First-principles data

Crystal & Space group & Case & Method & Remark & Result & lab value \\
\hline
cubic perovskite potassium trifluoronickelate & - & - & DFT-LDA & - & largest spin moment on one atom 1.725 μB & ordered moment 1.9 μB (perovskite, for Ni, neutron diffraction) \\
PdNi2 & P-3m1 & (10-10) surface, 6.9 Å film & MEAM (force field) & - & surface energy 1.64 J/m² & - \\
K4ZnAs2 & R-3m & - & GGA-PBE & - & calculated band gap 0.72 eV & - \\
tetragonal AgTi2 & I4/mmm, tetragonal & - & GGA-PBE & - & volume 17.4 Å³ per atom & - \\
tetragonal AlRu2Nb & P4/mmm, tetragonal & neutral vacancy on the aluminum sublattice, vs. pure elements, 32 atoms/cell & r²SCAN & doubtful: it includes the strain energy of another functional's geometry & formation energy 3.39 eV & - \\
rhombohedral SnCdS2 & R3m, rhombohedral & two-dimensional crystal, 1 ML & PBE+D3 & doubtful & electron affinity 4.44 eV & - \\
IrSn2 & Fm-3m & - & GGA-PBEsol & - & density of states within about 0.4 eV of the Fermi level 0.446 states/eV per atom & - \\
(001) tetragonal Au2Mn surface & I4/mmm, tetragonal & 17.4 Å slab & GGA-PBEsol & - & density of states within about 0.2 eV of the Fermi level 0.443 states/eV per atom; spin polarisation near the Fermi level -33.32 %; largest spin moment on one atom 3.799 μB & - \\
(100) rutile hafnium dioxide surface & - & 12.0 Å slab & r²SCAN & doubtful: it includes the strain energy of another functional's geometry & surface energy 1.54 J/m² & - \\
SnCd2Se2Te & P-3m1 & (11-20) surface, 8.3 Å film & PBE+D3 & doubtful: it includes the strain energy of another functional's geometry & surface energy 0.57 J/m² & - \\
(11-20) trigonal Zn3MgO4 surface & P3m1, trigonal & 4.9 Å slab & vdW-DF & - & electron affinity 3.44 eV & - \\
CdZn3O4 & P3m1 & - & HSE06@PBE & - & calculated smallest direct gap 1.729 eV & CdZn3O4 (alloy, P63mc): band gap 2.46 eV (film, near-band-edge luminescence) \\